{"formula": "B6N5P", "sg": "P-6m2", "xc": "GFN1-xTB (tight binding)", "G_Hill [GPa]": 53.42, "modulus of elasticity (Hill average) [GPa]": 139.4, "elastic tensor component C11 [GPa]": 657.1, "elastic tensor component C12 [GPa]": 318.3, "elastic tensor component C13 [GPa]": 5.15, "elastic tensor component C33 [GPa]": 17.01}
{"formula": "Co2Ni2SiGe3", "sg": "Pm", "xc": "MACE-MPA-0 (machine-learned potential)", "G_Hill [GPa]": 64.55, "modulus of elasticity (Hill average) [GPa]": 169.3}
{"formula": "calcium zinc oxide CaZn3O4", "sg": "Amm2, orthorhombic", "xc": "rigid-ion Morse (force field)", "G_Hill [GPa]": 17.53, "modulus of elasticity (Hill average) [GPa]": 49.94, "Poisson's ratio (Hill)": 0.424, "polycrystalline P-wave velocity [km s⁻¹]": 5.424, "polycrystalline shear wave velocity [km s⁻¹]": 1.967, "elastic Debye temperature θD [K]": 277.6}
{"formula": "hafnium oxide HfO2", "sg": "Pbca, orthorhombic", "xc": "MACE-MPA-0 (machine-learned potential)", "G_Hill [GPa]": 72.25, "modulus of elasticity (Hill average) [GPa]": 190.7, "Poisson's ratio (Hill)": 0.320, "polycrystalline P-wave velocity [km s⁻¹]": 5.575, "polycrystalline shear wave velocity [km s⁻¹]": 2.870, "elastic Debye temperature θD [K]": 404.0, "measured": "HfO2 (P21/c): shear modulus = 109.2 GPa (powder, sonic resonance at room temperature), Young's modulus = 283.6 GPa (powder, sonic resonance at room temperature), Debye temperature = 484 K (polycrystal, from elastic constants, from sonic-resonance elastic moduli); HfO2 (phase not stated): Poisson's ratio = 0.2"}
{"formula": "barium titanium manganese oxide Ba2TiMnO6", "sg": "Fm-3m, cubic", "xc": "SevenNet-0 (machine-learned potential)", "remark": "not the ground state", "G_Hill [GPa]": 75.97, "modulus of elasticity (Hill average) [GPa]": 187.8, "elastic tensor component C11 [GPa]": 191.8, "elastic tensor component C12 [GPa]": 81.90, "elastic tensor component C44 [GPa]": 94.40, "Poisson's ratio (Hill)": 0.236}
{"formula": "B2 LuIr", "sg": "Pm-3m, cubic", "xc": "SevenNet-0 (machine-learned potential)", "G_Hill [GPa]": 31.24, "modulus of elasticity (Hill average) [GPa]": 87.66, "elastic tensor component C11 [GPa]": 176.6, "elastic tensor component C12 [GPa]": 138.3, "elastic tensor component C44 [GPa]": 43.34, "Poisson's ratio (Hill)": 0.403}
{"formula": "hafnium nitride HfN", "sg": "P63/mmc, hexagonal", "xc": "SevenNet-0 (machine-learned potential)", "G_Hill [GPa]": 119.8, "modulus of elasticity (Hill average) [GPa]": 309.6, "ΔE relative to the B1 phase [meV/atom]": 288.1, "Poisson's ratio (Hill)": 0.292, "polycrystalline P-wave velocity [km s⁻¹]": 5.539, "polycrystalline shear wave velocity [km s⁻¹]": 3.002, "measured": "HfN (Fm-3m): Poisson's ratio = 0.28 (sound velocity); HfN (NaCl type, Fm-3m): Young's modulus = 464 GPa; HfN (cubic, Fm-3m): shear modulus = 202 GPa"}
{"formula": "Mn-Zn-Cu-In compound Mn2ZnCuIn8", "sg": "P422, tetragonal", "xc": "MACE-MPA-0 (machine-learned potential)", "G_Hill [GPa]": 20.71, "modulus of elasticity (Hill average) [GPa]": 54.89, "elastic tensor component C11 [GPa]": 75.13, "elastic tensor component C12 [GPa]": 44.62, "elastic tensor component C13 [GPa]": 37.50, "elastic tensor component C33 [GPa]": 81.55}